Simulation summary

Task: estimate the GGA-PBEsol result for TaAs (I41md) (remark: doubtful).
Answer: GH 98.10 GPa and stiffness matrix element C44 90.25 GPa

Q: What does WC give for CsCl-type AgZn?
A: The density of electronic states g(E) within roughly 0.2 eV on either side of the Fermi level is 0.244 states/eV per atom, the Fermi-surface average of vF is 14.63 10⁵ m/s, the GH is 26.26 GPa, the Hill Young's modulus EH is 73.17 GPa, the stiffness matrix element C11 is 121.3 GPa and the stiffness matrix element C12 is 110.5 GPa.
Experiment gives it a C11 of 101.9 GPa (ultrasonic pulse-echo data of Matsuo 1980).

Q: What does DFT-LDA give for CaCd9Co2 (P6/mmm)?
A: The net magnetic moment μ is 0.13 μB per atom.

Task: estimate the GGA-PBE result for MnFe2Pt (Pmm2) (+1% biaxial strain in the (100) plane).
Answer: net magnetic moment μ 2.31 μB per atom

Q: What does MACE-MPA-0 (machine-learned potential) give for RuW3 (Pm-3n)?
A: The cell volume per atom is 15.1 A^3/atom.

Q: What does MEAM (force field) give for L12 MnNi3 (Pm-3m) (+2% uniaxial strain parallel to [111])?
A: The cell volume per atom is 11.4 A^3/atom.
When unstrained MnNi3 (Pm-3m) is measured, the volume is 11.60 Å³/atom (diffraction).

Q: What does r2SCAN meta-GGA give for O6Ta2V (P42/mnm) (ferromagnetic order)?
A: The net magnetic moment μ is 0.33 μB per atom.

Q: What does PBE+D3(BJ) give for WVS2Se2 (P-6m2)?
A: The mass per unit volume is 6.923 g/cm3, the mean nearest-neighbor separation is 2.439 angstrom, the a-axis lattice constant is 3.207 angstrom, the cell length c is 12.30 angstrom and the average of the 6 shortest interatomic distances from the V site is 2.460 angstrom.

Q: What does rev-vdW-DF2 give for Ge2Sc2Se5 (P-3m1)?
A: The mass per unit volume is 4.948 g/cm3, the mean nearest-neighbor separation is 2.721 angstrom, the a-axis lattice constant is 3.916 angstrom, the cell length c is 15.92 angstrom and the mean distance between the Se site and its first-shell neighbors is 2.775 angstrom.

Task: estimate the revPBE result for PdSi6Sr2Zn (Cm) (pressurized to 5 GPa).
Answer: calculated energy gap 0.00 eV

Task: estimate the PBE+SOC result for a 2D slab of Mo3SSe7W (both in-plane lattice constants changed by -2%) (remark: doubtful).
Answer: CBM depth below vacuum 3.81 eV

Task: estimate the GFN1-xTB (tight binding) result for GeSi3C4 (Pmm2).
Answer: cell volume per atom 12.2 A^3/atom